Calculated properties

At the r2SCAN level, rhombohedral Li₃AgF₄ (R-3m) shows a calculated VBM–CBM gap of 2.71 eV.
According to PBEsol, monoclinic Fe₃Ni₂ (C2/m) ((100) plane strained biaxially by -1.2%) (remark: doubtful) has a spin polarisation of the electronic states near the Fermi level of -38.40 %.
According to GW (G0W0@LDA), zinc blende scandium(III) nitride has a calculated minimum vertical band gap of 3.583 eV. In experiments on ScN (rock-salt, Fm-3m), the smallest direct gap is 2.1 eV.
At the PET-MAD-S 1.6 (machine-learned potential) level, trigonal MgCd₄ZnS₆ (P3m1) ((10-10) plane strained biaxially by +1.2%) shows a mean atomic volume of 24.2 Å^3/atom.
According to rev-vdW-DF2, hexagonal MoSeTe (P-6m2) ((0001) plane strained biaxially by -2.4%) has a lattice parameter a of 3.334 Å, a lattice parameter c of 13.71 Å, a D_calc of 7.616 g/cm³, a mean nearest-neighbour (NN) spacing of 2.624 Å, a minimum distance from Se to its nearest neighbors of 2.547 Å and a maximum first-shell Se–neighbour separation r_max of 2.547 Å.
At the PBE+D3(BJ) level, trigonal Al₄SeS₃ (P-3m1) (P-3m1-ordered, unlike-pair fraction 17%) shows a hole effective mass mh* harmonically averaged over directions of 0.562 m_0 and a configurational energy (P3m1 ordering taken as zero) of 0.008 meV atom⁻¹.
At the HSE06 level, tetragonal SnGeSi₁₄ (P-42m) shows a calculated VBM–CBM gap of 0.88 eV.
According to SevenNet-l3i5 (machine-learned potential), tetragonal CoPt₂Cu (I-4m2) has a second-order elastic constant C44 of 78.21 GPa and a ν (Hill average) of 0.401.
According to r2SCAN, 3R-MoSSe (R3m) has a hole effective mass mh* harmonically averaged over directions of 0.728 m_0.
At the PBEsol level, hexagonal In₂GaAlO₆ (P-6m2) (+2% (11-20) biaxial strain, out-of-plane dimension fixed) shows a lowest ω_opt(Γ) (< 0 if imaginary) of 83.35 1/cm, an orientationally averaged electronic relative permittivity εr,∞ of 4.395 and a direction-averaged n(0) of 2.096.
At the SevenNet-0+D3(BJ) (machine-learned potential) level, orthorhombic GaSBr (Pmmn) (remark: without LO-TO splitting) shows a highest phonon wavenumber at q = 0 (without LO–TO splitting) of 279 1/cm.
According to r2SCAN, PbZnS2 (P-6m2) has a density of states within about 0.2 eV of the Fermi energy of 0.104 states/eV per atom.
At the GW (G0W0@PBE) level, tetragonal LiOH (anhydrous lithium hydroxide) (P4/nmm) shows a calculated minimum vertical band gap of 7.495 eV.
At the PBE level, tetragonal MnCuAlSn (P4mm) (+3.6% (001) biaxial strain, out-of-plane dimension fixed) shows a calculated VBM–CBM gap of 0.00 eV.
At the PBEsol level, β-Si3N4 (P63/m) (started as P63/m) shows a calculated minimum vertical band gap of 4.394 eV. When Si3N4 (cubic spinel, Fd-3m) is measured, the band gap is 4.8 eV (powder, soft X-ray absorption and emission spectroscopy).
According to PBE, hexagonal cadmium(II) telluride has a calculated VBM–CBM gap of 0.79 eV. Measurements on CdTe (wurtzite, P63mc) find a band gap of 1.53 eV (nanostructure, micro-photoluminescence).
According to PBEsol, Cu2Cd (P63/mmc) (-2% uniaxial strain along [11-20]) has a density of states within about 0.4 eV of the Fermi energy of 0.342 states/eV per atom, a strain energy per atom of 1.855 meV atom⁻¹ and a σ_uniaxial (tensile > 0) of -1.856 GPa.
According to PBE, tetragonal Cd₂ZnS₃ (I-4m2) ((001) plane strained biaxially by +3%) has a mean atomic volume of 24.3 Å^3/atom.
At the PBE level, rhombohedral Ni₂AsI (R3m) (under 2 GPa) shows a lattice parameter a of 3.876 Å, a lattice parameter c of 19.29 Å, a D_calc of 6.336 g/cm³, a mean nearest-neighbour (NN) spacing of 2.318 Å and a mean radius of the first coordination shell around the nickel site of 2.302 Å.
According to PBE+U, tetragonal MnO (manganous oxide) (I-4m2) has a largest local spin magnetic moment μ_spin of 4.423 μ_B. In experiments on MnO (Fm-3m), the ordered moment is 4.79 μB (for Mn).
At the HSE03 level, Mg3SSeTe (P3m1) (at 2 GPa) shows a calculated VBM–CBM gap of 2.13 eV.
At the BLYP level, hexagonal Ni₂PAs (P-6m2) shows a mean atomic volume of 14.6 Å^3/atom.
According to GFN1-xTB (tight binding), trigonal AlB₃N₃As (P3m1) (under 4 GPa) has a mean atomic volume of 10.2 Å^3/atom.
According to PBE, BaSbCl (Cc) (+0.5% uniaxial strain along [010]) has a lattice parameter a of 9.781 Å, a unit cell dimension b of 5.323 Å, a lattice parameter c of 10.01 Å, a D_calc of 4.274 g/cm³, a mean nearest-neighbour (NN) spacing of 2.986 Å and a minimum distance from Ba to its nearest neighbors of 3.321 Å.